DFT results

Compound & Symmetry & Case & experimental value & Method & Remark & Result \\
\hline
AgV2O6 & P-1 & - & - & DFT (r2SCAN) & - & V/N 11.6 Å³/atom \\
In5Ni3Y2 & Cmc2_1, orthorhombic & - & - & DFT (r2SCAN) & - & K0 91 GPa \\
Nb4CsO6 & P4/mmm, tetragonal & - & - & DFT (r2SCAN) & - & width of the photon-energy range with indefinite permittivity 0.00 eV; C* (CIE L*C*h) 6; CIE 1976 lightness (L*) 69; a* value 5; b* (yellowness/blueness) -3; minimum plasma energy over polarizations 3.26 eV \\
V7Li4O12 & C2/m, monoclinic & - & - & derived from Berry phases for the Born charges (r²SCAN+U) & - & largest principal value of Z*(V) 4.85 e \\
Cu3MgFe2O8 & C2/m & temperature: 300 & - & Boltzmann equation in r²SCAN+U & without scattering by electrons or spins & average lattice thermal conductivity at 300 K from the Boltzmann transport equation with r2SCAN+U 16.86 W/m·K; lattice thermal conductivity κl along the lowest-conductivity direction, calculated with r²SCAN+U at 300 K 13.48 W/m·K; lattice thermal conductivity anisotropy κ_max/κ_min at 300 K (r2SCAN+U) 1.41 \\
Sn2Zn2AsP3 & C2, monoclinic & - & - & hybrid DFT (HSE06) & - & HSE06 minimum same-k energy spacing from the lowest conduction band to the next near the conduction band minimum (up to 5 eV) 0.42 eV \\
IrTi5 & Cmmm, orthorhombic & - & - & r²SCAN+D4 & - & D_calc 7.41 g/cm^3; energy above the lowest-energy combination of other phases 56 meV per atom; N(EF) 0.84 per eV per atom \\
La2PbBr2 & P-3m1, trigonal & - & - & HSEsol, of the electrons alone, at long wavelengths & - & birefringence Δn 1.545; index of refraction 3.331 \\
Ga3Fe3Mn2 & Pmmm, orthorhombic & - & - & DFT (r2SCAN) & - & magnetic moment per atom 1.69 μB per atom \\
trirutile magnesium ditantalate & - & - & - & Boltzmann equation in r²SCAN & - & fractional contribution of intermode tunnelling to κph at T = 300 K from the phonon Boltzmann equation in r2SCAN 8.04 %; mean ratio of phonon line width to phonon frequency at 300 K (DFT-BTE, r2SCAN) 3.06 %; r2SCAN direction-averaged lattice thermal conductivity κL at 300 K 6.78 W/m·K \\
CdIn2Te4 (cadmium indium telluride) & I-4, tetragonal & temperature: 300 & thermal conductivity 1.2 W/(m K) (300 K) & Boltzmann equation in PET-MAD, on a structure that the potential relaxed and DFT didn't & - & average lattice thermal conductivity at 300 K from the Boltzmann transport equation with a machine-learned potential 2.86 W/m·K; maximum directional lattice thermal conductivity κ_lat at T = 300 K (BTE with MLIP force constants) 3.26 W/m·K; smallest eigenvalue of κ_lat (ML potential, phonon BTE, T = 300 K) 2.66 W/m·K; anisotropy factor κ_lat(max)/κ_lat(min) at T = 300 K from the BTE with MLIP force constants 1.23; directionally averaged lattice thermal conductivity κL of the isotopically pure crystal at 300 K from the phonon BTE with an ML potential 2.90 W/m·K; mean relative phonon linewidth at 300 K (BTE, machine-learning potential) 1.11 % \\
Cd4HgTe5 & R3m, rhombohedral & - & - & r²SCAN+rVV10 & - & r2SCAN phonon thermal conductivity in the a direction at 300 K from Boltzmann transport theory 1.53 W/m·K; phonon thermal conductivity along b at 300 K from r²SCAN Boltzmann transport calculations 1.53 W/m·K; c-axis lattice thermal conductivity at 300 K from the Boltzmann transport equation with r2SCAN 1.03 W/m·K; phonon MFP at 50% of cumulative κL at 300 K from the Boltzmann transport equation with r2SCAN 25.6 nm; directionally averaged lattice thermal conductivity κl at 300 K for a monoisotopic composition (Peierls–Boltzmann equation, r2SCAN) 1.37 W/m·K; fractional four-phonon contribution to the inverse lifetime of heat-carrying phonons at 300 K from Boltzmann transport theory at the r2SCAN level 38.1 % \\
Sc5SeS4 & R-3m, rhombohedral & - & - & linear response in r²SCAN & - & electron-phonon coupling constant λ 0.84 \\
Fe4MnZnO8 & F-43m, cubic & gap: HSE06, wavelength: 589, thickness: 500 & - & an independent-particle absorption spectrum (r²SCAN+U, shifted to HSE06's gap) & - & theoretical offset of the absorption edge above Eg 0.43 eV; real refractive index (589 nm) 2.44; 589 nm birefringence 0.000 \\
BiSbSeBr & R-3m, rhombohedral & - & - & r²SCAN+rVV10 & - & D_calc 6.26 g/cm^3; energy above the lowest-energy combination of other phases 24 meV per atom; crystal binding energy relative to isolated atoms 2.83 eV atom⁻¹ \\
Li2BeI4 & I-42m & - & - & r²SCAN+rVV10 & - & G-modulus 6 GPa; Young modulus 15 GPa \\
Al2GeTe & I-42d & - & - & DFT (r2SCAN) & - & r2SCAN phonon thermal conductivity in the a direction at 300 K from Boltzmann transport theory 22.91 W/m·K; phonon thermal conductivity along b at 300 K from r²SCAN Boltzmann transport calculations 22.91 W/m·K; c-axis lattice thermal conductivity at 300 K from the Boltzmann transport equation with r2SCAN 21.44 W/m·K; phonon MFP at 50% of cumulative κL at 300 K from the Boltzmann transport equation with r2SCAN 374.0 nm; directionally averaged lattice thermal conductivity κl at 300 K for a monoisotopic composition (Peierls–Boltzmann equation, r2SCAN) 23.65 W/m·K; fractional four-phonon contribution to the inverse lifetime of heat-carrying phonons at 300 K from Boltzmann transport theory at the r2SCAN level 9.1 % \\
CrSc3O6 & R-3, rhombohedral & - & - & Boltzmann equation in r²SCAN & - & fractional contribution of intermode tunnelling to κph at T = 300 K from the phonon Boltzmann equation in r2SCAN 3.70 %; mode-averaged phonon linewidth normalized by frequency at 300 K with the r2SCAN meta-GGA 0.9 % \\
Hf3SrN4 & P6_3/mmc, hexagonal & - & - & DFT (r2SCAN) & - & magnetic moment per atom 0.00 μB per atom \\
Tm2Zn17 & R-3m & - & - & DFT (r2SCAN) & - & electrical resistivity due to phonon scattering at 300 K in the direction of highest conductivity, calculated with r²SCAN 15.78 micro-ohm cm \\
Ni3Y4Ge & Pmm2, orthorhombic & - & - & DFT (r2SCAN) & - & ΔHf -0.53 eV atom⁻¹ \\
SnP2S6 & R3, rhombohedral & - & - & HSE06 with spin-orbit coupling where it matters, at 300 K & - & hole density-of-states effective mass (HSE06) 4.27 m₀ \\
Na4ZnP2 & R-3m & - & - & r²SCAN+rVV10 & - & magnetic moment per atom 0.00 μB per atom \\
Zn2MgTe3 & Cc, monoclinic & - & - & r²SCAN+rVV10, Reuss's bound at 300 K & - & KR (300 K, r2SCAN+rVV10) 45.8 GPa \\